Formula	Space group	Method	Result	measured
BaSi2	P6/mmm, hexagonal	PBE	c33 89.47 GPa; c44 41.70 GPa; Poisson's ratio (Voigt–Reuss–Hill average) 0.322; polycrystalline longitudinal sound velocity 4.184 km s⁻¹; v_t (polycrystal) 2.143 km s⁻¹; elastic Debye temperature θ_D 242.4 K	BaSi2 (Pnma): longitudinal speed of sound 4.1 km/s (measured sound velocity), Debye temperature 260 K
InGa2P3	P63mc	PBE	c33 156.3 GPa; c44 34.42 GPa; Poisson's ratio (Voigt–Reuss–Hill average) 0.248; empirical Vickers hardness estimate 6.281 GPa; polycrystalline longitudinal sound velocity 5.410 km s⁻¹; v_t (polycrystal) 3.132 km s⁻¹	-
V3S2	R32, rhombohedral	PBE	c33 268.0 GPa; c44 49.72 GPa; isotropically averaged Drude plasma energy 2.386 eV; ω_p (basal plane) 2.004 eV; intraband plasma energy for polarisation parallel to the c axis 3.008 eV; direction-averaged ρλ 14.02 10⁻¹⁶ Ω m²	-
CaPbHf2O6	P4/mmm, tetragonal	PBEsol	c33 371.3 GPa; c44 50.89 GPa; Poisson's ratio (Voigt–Reuss–Hill average) 0.297; polycrystalline longitudinal sound velocity 5.832 km s⁻¹; v_t (polycrystal) 3.131 km s⁻¹; elastic Debye temperature θ_D 435.9 K	-
In3GaH12	R-3m	PBEsol	c33 64.37 GPa; c44 19.86 GPa; Poisson's ratio (Voigt–Reuss–Hill average) 0.182; polycrystalline longitudinal sound velocity 4.475 km s⁻¹; v_t (polycrystal) 2.790 km s⁻¹; elastic Debye temperature θ_D 366.7 K	-
α-quartz GeO2	P3221	PBEsol	c33 101.9 GPa; c44 30.79 GPa; Poisson's ratio (Voigt–Reuss–Hill average) 0.234; polycrystalline longitudinal sound velocity 4.049 km s⁻¹; v_t (polycrystal) 2.385 km s⁻¹; elastic Debye temperature θ_D 329.4 K	C33 118 GPa (single crystal, Brillouin scattering), C44 38.6 GPa (single crystal, Brillouin scattering), longitudinal speed of sound 4.1 km/s (α-quartz, polycrystal), transverse speed of sound 2.55 km/s (α-quartz, polycrystal); GeO2 (amorphous): Debye temperature 307 K (from elastic constants, sound velocities); GeO2 (amorphous, vitreous): Poisson's ratio 0.19 (77 K)
wurtzite CdSe	P63mc, hexagonal	LDA	c33 90.52 GPa; c44 13.73 GPa; Poisson's ratio (Voigt–Reuss–Hill average) 0.369; polycrystalline longitudinal sound velocity 3.661 km s⁻¹; v_t (polycrystal) 1.669 km s⁻¹; elastic Debye temperature θ_D 185.4 K	C33 84.3 GPa (hexagonal, single crystal, 298 K), C44 13.17 GPa (hexagonal), Poisson's ratio 0.38 (polycrystal, 295 K, from pulse-echo speeds of sound), longitudinal speed of sound 3.63 km/s, transverse speed of sound 1.54 km/s (single crystal, 300 K, piezoelectrically active shear mode), Debye temperature 180 K
Y3AlN4	P3m1	PBEsol	c33 110.8 GPa; c44 64.66 GPa; Poisson's ratio (Voigt–Reuss–Hill average) 0.378; polycrystalline longitudinal sound velocity 5.954 km s⁻¹; v_t (polycrystal) 2.641 km s⁻¹; elastic Debye temperature θ_D 353.2 K	-